[SevenNet-l3i5 (machine-learned potential)] tetragonal FeRu [#123], +1% strain applied along the [100] axis: energy relative to the unstrained cell = 0.544 meV/atom, uniaxial stress, positive in tension = 1.206 GPa
[DFT-PBE] trigonal Ag5Pb2O6 [#162], strained +4.5% in shear between [0001] and [11-20]: density of states within about 0.4 eV of the Fermi level = 0.103 states/eV per atom
[PBE+U] orthorhombic NaV3NbO9 [#31]: energy of formation = -2.58 eV/atom
[DFT-PBE] SnPbGe2 [P-4m2], -2% uniaxial strain along [001] (remark: doubtful: it includes the strain energy of another functional's geometry): energy relative to the unstrained cell = 4.933 meV/atom
[GFN1-xTB (tight binding)] rock-salt TiN [Fm-3m], +1.8% shear strain between [110] and [001] (remark: without LO-TO splitting): top optical phonon = 289 cm-1
[MACE-MPA-0 (machine-learned potential)] monoclinic PtNi3GeSi3 [#6], +1.2% strain applied along the [010] axis: energy relative to the unstrained cell = 0.419 meV/atom, uniaxial stress, positive in tension = 0.853 GPa
[DFT (LDA)] MgSiO3 [Pbcn], -1.2% biaxial strain in the (001) plane (remark: doubtful): hole mass (harmonic mean over directions) = 2.646 m_e
[EAM (force field)] L12 Ni3Fe [#221]: volume = 11.1 Å³/atom; vs observed: volume 11.14 Å³/atom (diffraction)
[DFT-PBE] trigonal Cu2ScAlO4 [#164]: static permittivity = 11.7
[MACE-MPA-0 (machine-learned potential)] orthorhombic Fe3Co2Pt [#65] (remark: doubtful: it relaxed to a cell whose proportions differ from the given one's by over 8%): lowest optical phonon at the zone centre (negative if imaginary) = 85.69 cm⁻¹
[DFT-PBE] orthorhombic ordered Hf0.5Ti0.5Si2 [#38], -3% (001) biaxial strain: lattice constant a = 3.508 Å, lattice constant b = 3.504 Å, lattice constant c = 14.50 Å, density = 6.312 g/cm³, mean distance to the nearest neighbour = 2.480 Å, shortest distance from Si to its first shell of neighbours = 2.367 Å
[PBE+D3(BJ)] In2SeS [P-3m1], -4.5% biaxial strain in the (0001) plane, other dimensions held: lowest optical phonon at the zone centre (negative if imaginary) = 20.89 cm⁻¹
[PBE+U] trigonal CrVO2F4 [#144]: volume = 12.6 Å³/atom
[DFT-PBEsol] tetragonal Ba2FeMoSe6 [#87], at 4.5 GPa (remark: doubtful): density of states within about 0.2 eV of the Fermi level = 0.509 states/eV per atom, spin polarisation near the Fermi level = -67.14 %, largest spin moment on one atom = 2.406 μB
[DFT-PBEsol] cubic perovskite YAlO3 [#221]: energy of formation = -3.28 eV/atom; vs observed: YAlO3 (perovskite, Pnma): formation enthalpy -1813.4 kJ/mol (298 K)
[DFT (LDA)] rhombohedral In3Te4 [#166], +2.4% biaxial strain in (0001), no Poisson relaxation: density of states within about 0.2 eV of the Fermi level = 0.250 states/eV per atom, energy relative to the unstrained cell = 11.78 meV/atom, mean in-plane stress, positive in tension = 2.500 GPa
[PBE+D3(BJ)] orthorhombic TlHg3O2 [#51]: energy of formation = -0.04 eV/atom
[WC] body-centered cubic Mo: elastic constant C44 = 105.1 GPa, Poisson's ratio (Hill average) = 0.305, longitudinal speed of sound in a polycrystal = 6.558 km/s, transverse speed of sound in a polycrystal = 3.471 km/s, elastic Debye temperature = 463.7 K; vs observed: C44 110 GPa (bcc), Poisson's ratio 0.3 (bcc, polycrystal, from sound speeds), longitudinal speed of sound 6250 m/s (298 K), transverse speed of sound 3.4 km/s (293 K), Debye temperature 377 K (b.c.c., 298 K)
[DFT-r2SCAN] orthorhombic La2Ti2O7 [#36]: volume = 12.7 Å³/atom; vs observed: La2Ti2O7 (P21): volume 12.65 Å³/atom (diffraction)
[DFT-PBEsol] PbO, sheet: electron affinity = 2.14 eV
[DFT-PBEsol] orthorhombic InVO4 [#63]: computed smallest direct gap = 3.090 eV
[PET-OMAD-S (machine-learned potential)] monoclinic W6C5 [#12]: bulk modulus = 368 GPa
[HSE06@PBE] tetragonal Li6O2ClBr [#123], -2% (001) biaxial strain: computed band gap = 6.05 eV
[DFT-PBEsol] K2NiF4-type Sr2RuO4, -4.5% biaxial strain in (001), no Poisson relaxation: mean distance to the nearest neighbour = 2.057 Å, shortest distance from Sr to its first shell of neighbours = 2.383 Å, longest distance from Sr to its first shell of neighbours = 2.630 Å
[GW (G0W0 from PBEsol)] cubic SnC7 [#215]: computed smallest direct gap = 2.387 eV
[DFT-PBE] tetragonal Sr2ZrHfO6 [#124]: computed band gap = 3.81 eV
[DFT-PBEsol] monoclinic CdIn2SnSb4 [#8]: shortest distance from Cd to its first shell of neighbours = 2.771 Å, longest distance from Cd to its first shell of neighbours = 2.846 Å
[DFT-PBE] tetragonal Ta3Nb4N7 [#139], -2% (001) biaxial strain: volume = 10.5 Å³/atom
[HSE06@PBE] orthorhombic Hf2SnGeO8 [#65], +0.5% (001) biaxial strain: computed band gap = 3.77 eV
[GW (G0W0 from PBE)] rock-salt MgS [Fm-3m]: computed smallest direct gap = 5.245 eV
[DFT-PBEsol] NiCrSb [F-43m]: density of states within about 0.2 eV of the Fermi level = 0.645 states/eV per atom, mean Fermi velocity = 3.384 10⁵ m/s, spin polarisation near the Fermi level = 93.49 %, largest spin moment on one atom = 2.733 μB
[rev-vdW-DF2] tetragonal CdSnO2 [#129], at 1 GPa: change in volume = -2.736 %